- WC-type ZrS [P-6m2], (11-20) surface, 8.6 Å film: PBEsol calculated band gap 0.00 eV; vs measured: bulk ZrS (NaCl type, Fm-3m): band gap = 0 eV (a metal, no gap)
- LiCuHBr [R3m], (11-20) surface, 3.8 Å film: PBEsol (remark: doubtful: it includes the strain energy of another functional's geometry) surface energy 0.16 J/m2
- trigonal ordered MoS₀.₇₅Se₀.₇₅Te₀.₅ [P3m1]: PBE0 calculated widest gap near the Fermi level 1.383 eV, calculated gap between filled and empty levels 1.383 eV
- orthorhombic tantala (Ta₂O₅) [Pmmn], (010) slab, 6.5 Å slab: vdW-DF calculated band gap 1.94 eV; vs measured: bulk Ta2O5 (phase not stated): band gap = 4.0 eV
- monoclinic ordered Sn₀.₅Ge₀.₂₅Si₀.₂₅O₂ [P2/m]: GW (G0W0@PBE) calculated band gap 3.35 eV
- LuIn3 [Pm-3m]: PET-MAD-S 1.6 (machine-learned potential) volume 23.4 Å³/atom; vs measured: volume = 23.59 Å³/atom (diffraction)
- α-PbO2-type germania, neutral point defect Oᵢ, cell size N_atoms = 24: HSE06@PBE calculated widest gap near the Fermi level 3.394 eV, calculated gap between filled and empty levels 3.394 eV; vs measured: undoped GeO2 (rutile, P42/mnm): optical gap = 5.35 eV (direct-allowed transition)
- hcp scandium [P6₃/mmc], (0001) slab, 20.6 Å slab: LDA density of states within about 0.2 eV of the Fermi level 2.362 states/eV per atom
- triclinic Ba₄Sn₃PbS₈ [P1]: PET-OMat-S (machine-learned potential) formation energy -1.31 eV/atom
- rhombohedral YSc₄N₅ [R-3m], neutral point defect V(N) (site 3 of 3), cell size N_atoms = 30: PBEsol mean outward shift of the defect site's first shell of neighbours 0.112 Å, largest shift of a host atom 0.112 Å
- trigonal Ta₂HfNbCo₆Ga₂ [P3m1]: MACE-MPA-0 (machine-learned potential) bulk modulus 177 GPa
- tetragonal lithium iron arsenide (LiFeAs) [P4/nmm]: PBEsol (remark: doubtful) density of states within about 0.2 eV of the Fermi level 0.629 states/eV per atom
- hexagonal MoSSe [P6₃mc], atomically thin sheet, layer count 2: HSE06@PBE calculated band gap 1.38 eV; vs measured: MoSSe (P3m1): optical gap = 1.68 eV (film, 1 layer, photoluminescence)
- NbP [I41md], (110) surface, 7.0 Å film: r2SCAN surface energy 2.28 J/m2
- orthorhombic TaWN₂ [Imm2], (100) slab, 5.8 Å slab: PBE density of states within about 0.2 eV of the Fermi level 0.640 states/eV per atom
- r-boron nitride [R3m], atomically thin sheet, layer count 4: r2SCAN+rVV10 (remark: doubtful) electron affinity 1.08 eV; vs measured: BN (cubic, F-43m): electron affinity = -0.3 eV